Calculated properties

When WSeS in No. 164 is calculated with HSE06 + SOC, the ni at 600 K is 2.4e+14 cm⁻³.
When a Ti_Nb center in Nb2MoO8 in No. 1 (Wyckoff 1a (0, 0, 0), at the chemical potential limit that most favors the defect) is calculated with r²SCAN with HSE06 band edges, the formation energy in the +2 charge state with the Fermi level at the valence band maximum is -1.01 eV and the formation energy in the -1 charge state with the Fermi level at the valence band maximum is 2.82 eV.
We ran DFT (r2SCAN) on HfZrAuC in No. 160 and found that its Vzz(Zr) is -0.24 ×10²¹ V/m².
When Na2FeH2F8 in C2/m is calculated with r²SCAN + SOC, the anisotropy constant K is 1.15 MJ/m³, the anisotropy energy E_ani is 1.0 meV per magnetic atom, the magnetocrystalline anisotropy field μ₀H_A is 8.7 T, the dimensionless magnetic hardness (κ) is 3.63 and the upper limit of the energy product is 22 kJ/m³.
When LiBaPuS3 in No. 11 is calculated with r²SCAN+rVV10 shifted to the HSE06 gap, the calculated absorption edge offset above Eg is 0.32 eV, the threshold energy for direct absorption of 10 per micrometer is 3.24 eV, the linear absorption coefficient (direct transitions, 589 nm) is 3.4 per μm and the ideal solar cell efficiency for a 0.5 μm thick absorber with direct absorption only is 19.3 %.
When Ba3Cu2O4F2 in No. 139 is calculated with DFT (r2SCAN), the vibrational free energy at 298 K is -1 meV per atom.
We ran DFT (r2SCAN) on Hf2NiIr in No. 11 and found that its Ir quadrupolar coupling magnitude is 494 MHz and its highest pure quadrupole resonance frequency of iridium is 247 MHz.
We ran r²SCAN + SOC on electrons in the conduction band of Bi2Ge2Te5 in No. 160 (remark: The undoped crystal's own electrons and holes change the coefficient by 10 μV/K or more up to 10²⁰ per cm³ at 300 K, up to 10²⁰ at 600 K and up to 10²¹ at 900 K, and the second set's often at heavier doping and lower temperature too. Those values, of which some even have their sign reversed, hang on the overlap, and on giving electrons and holes the same relaxation time. r2SCAN can close a real gap. HSE06 gives these bands no gap) and found that its maximum power factor per unit relaxation time (PF/τ) for Seebeck magnitudes ≥ 100 μV/K at room temperature is 11 ×10¹⁰ W/(m K² s).
When NbP(001) on top of AlInN2(010) [wurtzite (10-10)] is calculated with r²SCAN+rVV10, the interface dipole Δ is 0.55 eV.
We ran r²SCAN with HSE06 band edges on a C_N center in MgGeN2 in No. 122 and found that its (+1/+3) thermodynamic transition level above the valence band edge is 0.45 eV.
We ran r²SCAN+rVV10 shifted to the HSE06 gap on C30H14F10 in No. 2 and found that its n(589 nm) is 3.22.
We ran DFT (r2SCAN) on CaAlSiO4(OH) in P212121 (remark: signs depend on the cell's orientation) and found that its SHG tensor component d14 is 0.06 pm/V.
We ran r²SCAN + SOC on HfNbMn2 in No. 123 and found that its anisotropy constant K is 0.81 MJ/m³ and its anisotropy energy E_ani is 0.17 meV per magnetic atom.
We ran r²SCAN+rVV10 and r²SCAN on demicheleite-(Br) (BiSBr) and found that its hole polaron effective mass is 1.7 m_0.
We ran DFT (r2SCAN) on SrTiIr2Al in No. 119 and found that its Vzz(Ir) is -20.9 ×10²¹ V/m², its Ir quadrupolar asymmetry parameter ηQ is 0.90, its Ir quadrupolar coupling magnitude is 412 MHz and its highest pure quadrupole resonance frequency of iridium is 233 MHz.
When Li2MnVF6 in R3 is calculated with r²SCAN + SOC, the orbital moment of Mn for c-axis magnetisation is 0.003 μ_B and the Mn orbital moment for magnetization along the a axis is 0.003 μ_B.
When an O_i center in HfTiO4 in No. 88 is calculated with r²SCAN with HSE06 band edges, the (+1/+2) thermodynamic transition level above the valence band edge is 0.81 eV, the (+1/+2) thermodynamic transition level below the conduction band edge is 4.16 eV, the (0/+1) thermodynamic transition level above the valence band edge is 0.83 eV and the (0/+1) thermodynamic transition level below the conduction band edge is 4.13 eV.
We ran r²SCAN+rVV10 on AlInAs2(001) [zincblende (100)] on top of CaGa4O7(100) and found that its separation work is 1.57 J/m2, its shortest distance across the interface is 1.80 angstrom and its interface dipole Δ is -0.67 eV.
We ran DFT (r2SCAN) on U2OsC2 in No. 139 and found that its Vzz(Os) is -51.8 ×10²¹ V/m², its Os quadrupolar asymmetry parameter ηQ is 0.00, its Os quadrupolar coupling magnitude is 1078 MHz, its highest pure quadrupole resonance frequency of osmium is 539 MHz and its Vzz(C) is 0.09 ×10²¹ V/m².
We ran r²SCAN+rVV10 on RbAcAu2Sb2 in No. 164 and found that its Vzz(Au) is 40.0 ×10²¹ V/m², its Au quadrupolar asymmetry parameter ηQ is 0.00, its Au quadrupolar coupling magnitude is 530 MHz and its highest pure quadrupole resonance frequency of gold is 265 MHz.
When Tl3CaMn2Cl9 in No. 164 is calculated with r²SCAN + SOC, the orbital moment of Mn for c-axis magnetisation is 0.005 μ_B and the Mn orbital moment for magnetization along the a axis is 0.005 μ_B.
We ran r²SCAN shifted to the HSE06 gap on SrRuO3 in No. 186 and found that its n(589 nm) is 2.75.
When La on Ba's site in Ba2Bi2O7 in Imma (site 4a at 0 0 0, in equilibrium with the phases into which the crystal would decompose) is calculated with r²SCAN with HSE06 band edges (remark: further charges may be stable; Its formation energy is below zero at every Fermi level, so either the crystal takes up this defect in bulk, or a competing phase that would limit it isn't listed), the formation energy ΔEf with the Fermi level at the center of the bandgap is -1.19 eV.
When Na2AgUCl8 in No. 10 is calculated with r²SCAN+U shifted to the HSE06 gap, the threshold energy for direct absorption of 10 per micrometer is 3.43 eV.
We ran r²SCAN + SOC on Fe5Ni6Ga in No. 71 and found that its anisotropy constant K is 0.11 MJ/m³, its anisotropy energy E_ani is 0.0088 meV per magnetic atom, its magnetocrystalline anisotropy field μ₀H_A is 0.18 T, its dimensionless magnetic hardness (κ) is 0.24 and its upper limit of the energy product is 201 kJ/m³.
We ran r²SCAN+rVV10 on InGaP2(001) [zincblende (100)] on top of CaGeN2(001) and found that its shortest distance across the interface is 1.99 angstrom.
When Mg2SiO4 in No. 122 is calculated with DFT (r2SCAN), the dE_g/dP is 213 meV/GPa and the incompressibility K is 50.9 GPa. Experimentally, Mg2SiO4 (olivine, Pnma) has a bulk modulus of 129 GPa (single crystal, Brillouin scattering).
When CaB5O7F3 in No. 36 (absolute temperature 600 K) is calculated with DFT (r2SCAN), the κ-weighted median phonon speed is 2.5 km s⁻¹.
When Ba2NbO4 in No. 14 is calculated with DFT (r2SCAN), the cell volume per atom is 18.5 A^3/atom.
We ran DFT (r2SCAN) on Dy3Co11B4 in No. 191 and found that its Dy 5d contribution to N(EF) in states per eV per Dy atom is 0.22, its Co 3d contribution to N(EF) in states per eV per Co atom is 0.56 and its B 2p contribution to N(EF) in states per eV per B atom is 0.18.
We ran hybrid DFT (HSE06) on a random alloy of CdSn0.5Si0.5P2 in I-42d and found that its calculated bowing constant of the band gap is 0.70 eV.
When EuIrIn4 in No. 63 is calculated with DFT (r2SCAN), the Vzz(Ir) is -7.33 ×10²¹ V/m² and the Ir quadrupolar asymmetry parameter ηQ is 0.94.